Ca2Au3Ga (R-3m) (on the lattice of Ca2Pd3Ga) was studied in r²SCAN, where its density of states within about 0.2 eV of the Fermi energy equals 0.402 states/eV per atom, its Voigt–Reuss–Hill shear modulus equals 43.06 GPa, its Young's modulus (Voigt–Reuss–Hill average) equals 116.5 GPa, its C11 equals 184.5 GPa, its C12 equals 94.20 GPa and its C13 equals 106.8 GPa.
S6 Ti1 V1 Zr1 (P3m1, #156) was studied in r2SCAN+rVV10 (remark: doubtful: it includes the strain energy of another functional's geometry), where its formation energy from the elements equals -1.45 eV atom⁻¹.
Within HSE06, Bi2 Ga2 Se5 (P-3m1, #164) (remark: doubtful: it includes the strain energy of another functional's geometry) is found to have a formation energy from the elements of -0.36 eV atom⁻¹.
When Al1 As1 O4 (P3121) is measured, the volume is 13.61 Å³/atom (173 K, diffraction). Within HSE06, Al1 As1 O4 (C2221, #20) is found to have a mean atomic volume of 16.2 Å³/atom.
Ca4Au4Si3Ge (R3) was studied in MACE-MPA-0 (machine-learned potential), where its minimum optical phonon frequency ω_min at the Γ point (imaginary modes negative) equals 34.28 cm^-1.
Within vdW-DF3-opt2, ordered Cd0.6Hg0.4S0.2Te0.8 (R3m, #160) is found to have a formation energy from the elements of -0.27 eV atom⁻¹.
Within PBEsol, PrAg2In (Fm-3m) (remark: not the ground state) is found to have a Debye temperature ΘD from the average sound velocity of 195.5 K.
Within LAK, Al1 In1 N3 Sc1 (P3m1, #156) (+1.2% axial strain in the [0001] direction) is found to have a direction-averaged hole mass mh (harmonic mean) of 0.620 m_0.
Within r²SCAN, Y2Cu2Se (P-6m2) is found to have a mass density of 5.950 g cm⁻³, a mean nearest-neighbour distance of 2.732 Å, a unit-cell parameter a of 4.031 Å, a c of 7.613 Å and a mean Se-site bond distance (CN = 6) of 3.021 Å.
Cu2 Pb1 Sb2 Sr1 (P-3m1, #164) was studied in HSE06, where its formation energy from the elements equals -0.42 eV atom⁻¹.
Within BEEF-vdW, C12H36Cl12O6S6Tc3 (P-1, #2) (under 3 GPa pressure) is found to have a maximum site-projected spin moment of 2.364 μ_B.
Within LDA, Ni6 Ta1 V2 Zn3 (Cmmm, #65) is found to have a density of states within about 0.4 eV of the Fermi energy of 0.659 states/eV per atom.
Ba2 Cd1 N2 (I4/mmm, #139) was studied in PBEsol, where its formation energy from the elements equals -0.37 eV atom⁻¹.
When unstrained Cd1 O3 Ti1 (Pnma) is measured, the band gap is 2.8 eV (powder, diffuse reflectance). Cd1 O3 Ti1 (Pnma, #62) (+1.6% axial strain in the [001] direction) was studied in GW (G0W0 from PBE), where its calculated minimum vertical band gap equals 3.539 eV and its median optical excitation energy equals 6.703 eV.
Within PBEsol, As1 W1 (Pnma, #62) is found to have a bulk modulus B0 of 205 GPa.
C14 Cl8 S2 (P21/c, #14) was studied in HSE06+D3, where its mean atomic volume equals 18.4 Å³/atom.
As measured, unstrained Br1 O2 U1 (Cmcm) has a volume of 20.63 Å³/atom (diffraction). Within r2SCAN+D3(BJ), Br1 O2 U1 (Cmcm, #63) (+0.8% axial strain in the [100] direction) is found to have a mean atomic volume of 20.9 Å³/atom.
ordered NaIn0.5Al0.5Se2 (I-4, #82) was studied in N12-SX, where its calculated bandgap energy equals 3.09 eV.
Within PBEsol, Al5 As1 Ga2 P6 (R3m, #160) (under 3 GPa pressure) is found to have a CBM effective mass of 0.32 m_0.
Cu5 Ru1 (P4/mmm, #123) was studied in r²SCAN, where its mean atomic volume equals 11.9 Å³/atom.
TaSiP (P4/nmm) was studied in GAM, where its formation energy from the elements equals -0.58 eV atom⁻¹.
Within PBEsol, RbHgBr3 (Pm-3m) is found to have a density of states within about 0.2 eV of the Fermi energy of 0.174 states/eV per atom.
Within HSE06, W2 Zr3 (I4/mmm, #139) is found to have a Voigt–Reuss–Hill shear modulus of 31.94 GPa, a Young's modulus (Voigt–Reuss–Hill average) of 87.43 GPa, a C11 of 185.9 GPa, a C12 of 103.9 GPa, a C13 of 90.58 GPa and a C33 of 109.6 GPa.
Within optB88-vdW+SOC, Os2 Pu1 (Fd-3m, #227) is found to have a density of states within about 0.2 eV of the Fermi energy of 1.963 states/eV per atom, a maximum site-projected spin moment of 4.133 μ_B and a highest atom-resolved orbital moment mL in absolute value of 2.253 μ_B.